Calculated properties

At the PET-OMat-S (machine-learned potential) level, a neutral W-on-Ag antisite defect (next to 4 Ag, 6 Mo and 2 W) in WMoIrAg intermetallic (No. 25) (vs. pure elements, 32 atoms/cell) shows an E_form of -0.6 eV.
At the hybrid DFT (HSE06) level, neutral F in an interstitial position in Ge2O6SnZn (No. 146) (vs. pure elements, 40 atoms/cell) (remark: doubtful: it includes the strain energy of another functional's geometry) shows an E_form of -1.2 eV.
At the HSE06+D3 level, a sheet of ZnPS3 (R-3) (4 layers) shows an electron affinity of 3.4 eV.
At the hybrid DFT (HSE06) level, the (10-10) surface of BaNi2Ge (P63/mmc) (3.6 Å film) (remark: doubtful) shows a density of states within about 0.2 eV of the Fermi energy of 0.707 states/eV per atom.
At the DFT-PBEsol level, barium copper silicide (BaCu2Si) (No. 166) shows a density of states within about 0.4 eV of the Fermi energy of 0.458 states/eV per atom.
At the DFT-PBEsol level, Li substituting for Ni in RuPtNi2Si8 (P-1) (1 in 6) shows a density of states within about 0.4 eV of the Fermi energy of 0.284 states/eV per atom.
According to DFT-PBEsol, the (010) facet of sodium lithium iodide (Na4LiI5) (No. 71) (d_slab = 12.7 Å) has a γ_surf of 0.1 J m-2.
At the hybrid DFT (HSE06) level, SeTeZn2 (010) (No. 8) (d_slab = 10.4 Å) shows a nearest-neighbor distance averaged over all atoms of 2.481 Å, a z_max − z_min of the slab's atomic positions of 8.933 Å and a minimum atomic pair distance r_min of 2.393 Å.
According to hybrid DFT (HSE06), a neutral vacancy on the Br sublattice in Br3Ca3Sb (No. 221) (28 atoms per supercell) has a theoretical widest gap in the density of states around E_F of 1.446 eV, a theoretical gap between the highest occupied and lowest unoccupied levels of 0.815 eV, a net μ_spin per cell of 1 μ_B and a largest local spin magnetic moment μ_spin of 0.042 μ_B.
According to DFT-PBEsol, the (110) surface of Ba2SrSeO6 (Fm-3m) (11.8 Å film) has a theoretical E_g of 1.9 eV.
In the lab, CdSe (F-43m) shows an electron mass of 0.119 m_e (film, doped, 10.5 nm, 4.2 K, cyclotron resonance). According to DFT (LDA), cubic cadmium(II) selenide (No. 216) has a CBM effective mass of 0.04 m_e.
According to DFT (r2SCAN), Hg2Mg2Se3Te (No. 6) has a K_0 of 46 GPa.
According to DFT-PBEsol, a Ge-on-Al substitution (site 2 of 3) in Al3As4In4P3 (No. 8) (substitution level 1/9) (remark: doubtful) has a net μ_spin per cell of 0.109 μ_B and a largest local spin magnetic moment μ_spin of 0.015 μ_B.
At the SOGGA level, the (110) facet of Ir4CuAl5 intermetallic (No. 123) (d_slab = 4.2 Å) shows a density of states within about 0.2 eV of the Fermi energy of 0.580 states/eV per atom.
According to r2SCAN+D3(BJ), a neutral Au-on-Pd antisite defect in MgPd2Au5 intermetallic (No. 55) (32 atoms per supercell) has a density of states within about 0.4 eV of the Fermi energy of 0.250 states/eV per atom.
At the DFT-PBEsol level, Pd8NiPt3 intermetallic (No. 1) shows a calculated density of 14.32 g cm⁻³, a nearest-neighbor distance averaged over all atoms of 2.692 Å, a unit cell dimension a of 5.268 Å, a b-axis length of 5.431 Å, a c of 7.085 Å and a mean Ni–neighbor distance (11 nearest neighbors) of 2.708 Å.
Experiment gives PtV3 (Pm-3n) a volume of 13.89 Å³/atom (diffraction). According to vdW-DF-cx, A15 PtV3 (No. 223) has a volume of 14 Å3/atom.
According to PET-MAD-S 1.6 (machine-learned potential), magnesium scandium boride (MgSc2B6) (No. 191) has an elastic tensor component C44 of 124.0 GPa, a Hill-averaged Poisson ratio of 0.135, a v_L (polycrystal) of 10.15 km/s, a transverse elastic wave velocity in the polycrystal of 6.593 km/s and a Debye temperature Θ_D from the average sound velocity of 1004 K.
At the DFT (r2SCAN) level, a neutral vacancy on the Tl sublattice (5-fold site) in O5Se2Tl2 (No. 1) (27 atoms per supercell) shows a theoretical widest gap in the density of states around E_F of 2.544 eV and a theoretical gap between the highest occupied and lowest unoccupied levels of 0.299 eV.
At the SCAN+rVV10 level, the (10-11) facet of magnesium manganese fluoride (MgMn2F6) (No. 148) (d_slab = 9.2 Å) shows a largest local spin magnetic moment μ_spin of 4.604 μ_B.
According to DFT (r2SCAN), Mg2Co4AsP3 (Amm2) has a density of states within about 0.4 eV of the Fermi energy of 0.570 states/eV per atom, a shear modulus (VRH average) of 64.49 GPa, an E_VRH of 169.7 GPa, a highest phonon frequency at q = 0 for the cell used in the calculation of 472.9 1/cm, a mixing energy relative to MgCo2P2 and MgCo2As2 in the I4/mmm structure of 19.69 meV/atom and a Hill-averaged Poisson ratio of 0.316.
According to DFT (LDA), AcBr2I (Cmcm) (remark: doubtful: it includes the strain energy of another functional's geometry) has a heat of formation of -2.3 eV per atom.
At the DFT-PBEsol level, yttrium aluminum nitride (Y3Al2N5) (No. 71) shows a highest phonon frequency at q = 0 for the cell used in the calculation of 688.5 1/cm.
At the HISS level, a neutral vacancy on the La sublattice (site 2 of 5) in La12AgAl3 intermetallic (No. 123) (32 atoms per supercell) shows a density of states within about 0.4 eV of the Fermi energy of 1.022 states/eV per atom.